FeB-type HfSi in Pnma, applied [010]–[100] shear of +3.38%
functional: optPBE-vdW
calculated band gap: 0.00 eV

monoclinic ordered ZnSe₀.₅S₀.₅ in Cm
functional: r2SCAN+D3(BJ)
E_f: -0.92 eV/atom

tetragonal MnFe₂Ni in I4/mmm, (001) plane strained biaxially by +2%
functional: PBEsol
remark: doubtful
a-axis length: 3.524 Å
c-axis lattice parameter: 7.012 Å
density: 8.595 g/cm³
mean nearest-neighbour distance: 2.485 Å
shortest center-to-vertex distance in the Fe coordination polyhedron: 2.485 Å
d_max from Fe to its first coordination shell: 2.492 Å

rhombohedral BaSbH in R3m
functional: r2SCAN-L
calculated smallest direct gap: 1.228 eV

Cr3Mo2WB6 in C2
functional: PBEsol
average DOS within approximately ±0.4 eV of the Fermi level: 0.606 states/eV per atom
arithmetic mean of the Voigt and Reuss shear moduli: 211.1 GPa
VRH-averaged elastic modulus E: 521.0 GPa
Poisson's ratio (Hill): 0.234
longitudinal sound speed in the polycrystalline material: 8.246 km s⁻¹
shear sound speed (polycrystalline): 4.859 km s⁻¹

Na2LiSb in F-43m
functional: r2SCAN+D3(BJ)
calculated smallest direct gap: 1.821 eV

Be4SO3 in Amm2, +2% biaxial strain in the (001) plane
functional: optB86b-vdW
calculated band gap: 3.13 eV

tetragonal Ga₂AlBN₄ in P4̄2m, (001) plane strained biaxially by +0.75%
functional: PBEsol+D3
E(ε) − E(0): 1.006 meV/atom
mean in-plane normal stress in the tension-positive convention: 2.529 GPa

cubic RbRaF₆ in Pm3̄
functional: r2SCAN
calculated band gap: 0.00 eV

L12 FePt₃ in Pm3̄m, (001) plane strained biaxially by -0.8%
functional: MEAM (force field)
remark: not the ground state
lowest optical-branch frequency at the BZ center (negative for an imaginary mode): 121.2 1/cm

Mg2Sc2Ni in I4/mmm, +2% biaxial strain in the (001) plane, other dimensions held
functional: OFR2
average DOS within approximately ±0.2 eV of the Fermi level: 0.532 states/eV per atom
E(ε) − E(0): 6.898 meV/atom
mean in-plane normal stress in the tension-positive convention: 2.864 GPa

tetragonal ordered In₀.₄Al₀.₆P in I4̄m2, under 2 GPa
functional: LDA
lowest optical-branch frequency at the BZ center (negative for an imaginary mode): 55.93 1/cm

tetragonal HfNi₂Si₂ in I4/mmm
functional: TM
E_f: -0.86 eV/atom

tetragonal Zn₂CdHgSe₄ in I4̄2m
functional: r2SCAN
E_f: -0.66 eV/atom

rhombohedral ZnHgPb₂O₆ in R3
functional: AM05
E_f: -0.79 eV/atom

rhombohedral CuLuS₂ in R3̄m
functional: PET-OMat-S (machine-learned potential)
volume per atom: 18.3 Å³/atom
expt.: CuLuS2 (Pnma): volume 20.06 Å³/atom (diffraction)

orthorhombic Fr₂CuAgTiS₄ in C222
functional: HSE06
remark: without LO-TO splitting
maximum zone-center phonon frequency (no LO-TO splitting): 426 1/cm

trigonal In₃N₂P in P3m1, under uniaxial strain of +3% in the [112̄0] direction, other dimensions fixed
functional: PBEsol
lowest optical-branch frequency at the BZ center (negative for an imaginary mode): 35.90 1/cm

triclinic PbAg₂SiS₃Se in P1
functional: HSE06
calculated band gap: 2.11 eV

orthorhombic SrAgAsO₄ in Cmcm
functional: PBEsol
volume per atom: 15.0 Å³/atom

Lu2AuO2 in I4/mmm
functional: MACE-MPA-0 (machine-learned potential)
remark: doubtful: it relaxed to a cell whose proportions differ from the given one's by over 8%
lowest optical-branch frequency at the BZ center (negative for an imaginary mode): 32.77 1/cm

trigonal ordered Sn₀.₅Ge₀.₂₅Si₀.₂₅ in P3m1
functional: HSE06
remark: doubtful: it includes the strain energy of another functional's geometry
E_f: 0.21 eV/atom

monoclinic TiW₂CN₂ in Cm
functional: HSE06
calculated band gap: 0.00 eV

orthorhombic FeB in Cmcm
functional: HSE12s
calculated band gap: 0.00 eV
expt.: FeB (Pnma): band gap 0 eV (a metal, no gap)

orthorhombic Co₄CuAgAl₂ in Cmmm
functional: r2SCAN
remark: doubtful: two programs disagree under PBEsol
unit-cell edge length b: 7.190 Å

trigonal Zr₂Sn₂PtS₁₀ in P3̄m1
functional: LDA
m_h* (harmonic average over directions): 1.458 m0

monoclinic Ca₂N₂F in C2/c, at the lattice parameters of Ba₂N₂F
functional: r2SCAN
calculated band gap: 0.00 eV

trigonal NiCuAl₂ in P3m1
functional: rSCAN
average DOS within approximately ±0.2 eV of the Fermi level: 0.390 states/eV per atom
average electron speed at the Fermi level: 5.880 10⁵ m/s

tetragonal Ag₄OSe in P4mm
functional: SCAN+rVV10
E_f: -0.02 eV/atom

cubic AuSnSb in F4̄3m
functional: rSCAN
calculated band gap: 0.00 eV

rhombohedral KLiTlSb in R3m
functional: HSE06
calculated band gap: 0.61 eV

Ti2Pt2NiCuAl2 in P-4m2, -2% uniaxial strain along [001]
functional: MACE-MPA-0 (machine-learned potential)
lowest optical-branch frequency at the BZ center (negative for an imaginary mode): -66.52 1/cm